Simulation summary

When tetragonal Be₂SeS [P4̄m2, #115] is calculated with HSE06@PBE, the computed band gap is 3.4 eV. When a (112̄0) slab of trigonal Nb₃VC₂ (niobium vanadium carbide) [P3m1, #156] (7.7 Å thick layer) is calculated with r2SCAN, the surface energy is 3.1 J/m². When iodine at the tellurium position (I_Te) (next to 3 Sc) in trigonal Sc₂Ge₂Te₅ [P3̄m1, #164] (1 of 20 replaced) is calculated with LDA, the computed widest gap near the Fermi level is 0.550 eV and the computed gap between filled and empty levels is 0.000 eV. We ran optB88-vdW on In substituting for W in WMoS2Te2 [P3m1] (1 in 4) and found that its computed gap between filled and empty levels is 0.000 eV. When a (112̄0) slab of rhombohedral Cr₂Te₃ (chromium telluride) [R3̄, #148] (10.2 Å thick layer) is calculated with PBEsol, the work function is 4.9 eV. We ran r2SCAN+rVV10 on mackinawite (FeS) [P4/nmm] (remark: doubtful: it includes the strain energy of another functional's geometry) and found that its formation energy is -0.4 eV per atom. When FeS (α, P-62c) is measured, the formation enthalpy is -100 kJ/mol (298 K). We ran vdW-DF-cx on VAlBi [P3112] and found that its volume is 19 Å³ per atom. When the 3R-CuInO₂ (101̄0) surface (5.8 Å thick layer) is calculated with PBEsol, the work function is 5.6 eV. We ran SevenNet-0 (machine-learned potential) on neutral interstitial gold (Auᵢ) in Au₂O in the cuprite structure (24-atom cell, Au-rich growth conditions) and found that its formation energy is 2.7 eV. We ran PBEsol on orthorhombic Co₂NiPt₂CuAl₆ [Pmm2, #25] and found that its density of states within about 0.4 eV of the Fermi level is 0.362 states/eV per atom, its spin polarisation near the Fermi level is 9.94 %, its largest spin moment on one atom is 0.598 μB and its energy of mixing from Co2Ni3CuAl6 and Co2Pt3CuAl6 in the Pmm2 structure is 3.180 meV/atom. When tetragonal LaTaO₄ (lanthanum tantalum oxide) [I4̄m2, #119] is calculated with MACE-MPA-0 (machine-learned potential), the formation energy is -3.3 eV per atom. We ran rigid-ion Morse (force field) on monoclinic MgGeO₃ [C2/m, #12] and found that its volume is 11 Å³ per atom. In experiments on MgGeO3 (C2/c), the volume is 10.88 Å³/atom (293 K, diffraction). When cubic intermetallic Nb₇W [Im3̄m, #229] is calculated with MACE-MPA-0 (machine-learned potential), the Poisson's ratio (Hill average) is 0.440. When Ti2CN [R-3m] is calculated with r2SCAN, the lattice constant a is 3.026 Å and the lattice constant c is 14.88 Å. We ran rSCAN on the (101) surface of CuO [P42/mmc] (15.1 Å film) and found that its density of states within about 0.2 eV of the Fermi level is 0.566 states/eV per atom. We ran PBE+D3(BJ) on a free-standing 2D crystal of monoclinic ScBiSb₂Se₃Te₃ [Pm, #6] (2L) and found that its cleavage energy is 0.5 J/m². When antimony at the silicon position (Sb_Si) (next to 6 Si, 1 Ti, 3 W and 2 Zr) in orthorhombic ZrW₂TiSi₄ (zirconium tungsten titanium silicide) [Pmm2, #25] (1 of 16 replaced) is calculated with LDA, the lattice constant a is 3.006 Å, the lattice constant b is 7.872 Å, the lattice constant c is 5.228 Å, the mean distance from the doped site to its 12 nearest neighbours is 2.900 Å and the change in volume per atom is 1.926 %. When monoclinic Zr₂Mo₃WN₆ (zirconium molybdenum tungsten nitride) [Cm, #8] is calculated with r2SCAN, the formation energy is -0.9 eV per atom. We ran PBEsol on TiSnS4 [Imma] and found that its volume is 21 Å³ per atom. We ran SevenNet-0 (machine-learned potential) on PtCuAl [Ima2] (remark: doubtful: it relaxed to a cell whose proportions differ from the given one's by over 8%; without LO-TO splitting) and found that its highest zone-center phonon frequency is 309 cm⁻¹. When a (100) slab of tetragonal MgZnF₄ (magnesium zinc fluoride) [P4̄2₁m, #113] (4.7 Å thick layer) is calculated with LDA, the computed smallest direct gap is 4.547 eV. We ran r2SCAN on Bi substituting for Si in SiGe3C4 [P-43m] (1 in 4) and found that its lattice constant a is 4.584 Å, its mean distance from the doped site to its 4 nearest neighbours is 2.266 Å and its change in volume per atom is 4.622 %. We ran r2SCAN+rVV10 on a neutral interstitial lithium atom (Liᵢ) in monoclinic Ga₂AlP₃ (gallium aluminum phosphide) [Cm, #8] (periodic cell with 30 atoms) and found that its computed widest gap near the Fermi level is 1.801 eV and its computed gap between filled and empty levels is 0.000 eV. When a sheet of Sb8Se5STe6 [P1] (2 layers) is calculated with PBE+D3(BJ), the mean distance to the nearest neighbour is 2.853 Å, the height between the outermost atoms is 17.10 Å and the mean spacing of the layers is 9.730 Å.